Calculated properties

crystal	symmetry	system	measured	functional	remark	result
In	I4/mmm	at 0.5 GPa	In (I4/mmm) at ambient pressure: plasma energy 10.9 eV (unrestricted Drude plus two-Lorentz fit)	DFT-PBEsol	-	density of states within about 0.2 eV of the Fermi energy 0.443 states/eV per atom; mean Fermi speed 15.24 10⁵ m/s; intraband plasma frequency ωp (isotropic average) 10.83 eV; ħω_p,ab 11.01 eV; c-axis Drude plasma frequency 10.45 eV; orientation-averaged ρλ product 6.882 10⁻¹⁶ Ω m²
CaAl2Si2-type Cd2BaAs2	P-3m1, No. 164	-	-	DFT (LDA)	-	mean atomic volume 26 Å3/atom
B19 IrW	-	-	-	DFT-PBEsol	-	isotropic aggregate VS 3.112 km/s; Debye temperature from elastic wave velocities 420.1 K
TlBiSe2	I4/mcm	-	-	r2SCANh	-	calculated electronic band gap 0.8 eV
AuMgSb	F-43m, No. 216	-	-	DFT (LDA)	doubtful	density of states within about 0.4 eV of the Fermi energy 0.168 states/eV per atom
Cd2CaP2	C2/m, No. 12	-	Cd2CaP2 (P-3m1): band gap 1.58 eV (powder, photoluminescence)	HSE06@PBE	-	calculated electronic band gap 1.7 eV
Zn5Ca	P6/mmm, No. 191	on the lattice of YZn5	-	DFT-PBEsol	-	calculated electronic band gap 0.0 eV
InNaSe2	R-3m, No. 166	-	-	DFT-PBEsol	-	calculated electronic band gap 1.0 eV
SrSi	Cmcm, No. 63	on the lattice of CaSi	-	RPBE	-	density of states within about 0.2 eV of the Fermi energy 0.345 states/eV per atom; mean Fermi speed 3.820 10⁵ m/s
CdMg3Te4	Cm, No. 8	-	-	PET-OMAD-S (machine-learned potential)	-	arithmetic mean of the Voigt and Reuss shear moduli 11.66 GPa; polycrystalline Young's modulus (Hill) 31.64 GPa; highest Γ-point phonon frequency of the simulation cell 271.9 1/cm; alloy formation enthalpy from the P63mc parent compounds CdTe and MgTe 2.936 meV per atom; ν_VRH 0.356; polycrystalline P-wave velocity 3.484 km/s
VTaC2	P-6m2, No. 187	-	-	DFT-r2SCAN	-	calculated density 8.921 g/cm^3; mean nearest-neighbour distance 2.074 Å; a-axis length 3.593 Å; lattice constant c 4.261 Å; average V-site bond length (4 nearest neighbors) 2.088 Å
NbMo3	P4/mmm	-	-	DFT-PBEsol	-	bulk modulus B0 257 GPa
AlRu	P4/mmm, No. 123	on the lattice of RuIr	-	DFT-r2SCAN	-	density of states within about 0.2 eV of the Fermi energy 1.095 states/eV per atom; intraband plasma frequency ωp (isotropic average) 7.699 eV; ħω_p,ab 7.919 eV; c-axis Drude plasma frequency 7.237 eV; orientation-averaged ρλ product 4.937 10⁻¹⁶ Ω m²; in-plane ρλ product 4.604 10⁻¹⁶ Ω m²
GaInN2	P3m1, No. 156	-1% biaxial strain in the (0001) plane	-	DFT-PBEsol	-	a-axis length 3.317 Å; lattice constant c 5.526 Å; calculated density 6.702 g/cm^3; mean nearest-neighbour distance 1.986 Å; min. In–1NN distance 2.091 Å; first-shell In bond distance (max.) 2.161 Å
MgBNi3	Pm-3m, No. 221	on the lattice of MgCNi3	-	DFT (LDA)	-	magnetic moment per atom 0.0 μB per atom
CsYTe2	R-3m	-	-	DFT-PBEsol	-	stiffness matrix element C13 19.73 GPa; stiffness matrix element C33 56.96 GPa; stiffness matrix element C44 20.68 GPa; ν_VRH 0.256; polycrystalline P-wave velocity 3.169 km/s; isotropic aggregate VS 1.816 km/s